Simulation summary

1. C7H8N4S (space group P21): rVV10 (remark: doubtful: the cell isn't fully relaxed) directional harmonic mean hole mass ⟨1/mh*⟩⁻¹ 3.696 m0
2. ZrSn3Se6Te2 (space group P3m1): r2SCAN+rVV10 D(E) averaged from about 0.4 eV below to about 0.4 eV above EF 0.192 states/eV per atom
3. K2CdSiTe4 (space group Fmm2), +0.75% biaxial strain in the (010) plane: HSE06 computed direct band gap 1.573 eV, directional harmonic mean hole mass ⟨1/mh*⟩⁻¹ 0.609 m0, E_strain 0.486 meV/atom, average in-plane stress (σxx + σyy)/2 (tensile > 0) 0.309 GPa
4. MoWCo4Ni2 (space group Cmmm): WC computed energy band gap 0.00 eV
5. Ga2B2As3Sb (space group P3m1): LDA computed energy band gap 0.00 eV
6. USn (space group R-3m): PBEsol volume per atom 22.7 Å³ per atom
7. C8H6As2O2Te4 (space group P-1), at 1.5 GPa: r2SCAN+D3(BJ)+SOC D(E) averaged from about 0.4 eV below to about 0.4 eV above EF 0.116 states/eV per atom
8. YPt2B2C (space group I4/mmm), +2% uniaxial strain along [001]: r2SCAN+SOC computed energy band gap 0.00 eV; vs expt.: unstrained YPt2B2C (LuNi2B2C type, I4/mmm): band gap 0 eV (a metal, no gap)
9. SiO2 (space group I41/amd), -0.5% uniaxial strain along [100]: HSE06 computed direct band gap 7.488 eV; vs expt.: unstrained SiO2 (P42/mnm): optical gap 8.75 eV (single crystal, 290 K, optical absorption threshold)
10. PtPd3Ni4 (space group I4/mmm), -1.5% biaxial strain in the (001) plane: r2SCAN magnetization M 0.58 μB per atom
11. CdSnSe (space group R3m): LDA (remark: doubtful: it includes the strain energy of another functional's geometry) E_form 0.12 eV per atom
12. YbRu2O4 (space group P2/m): r2SCAN volume per atom 12.4 Å³ per atom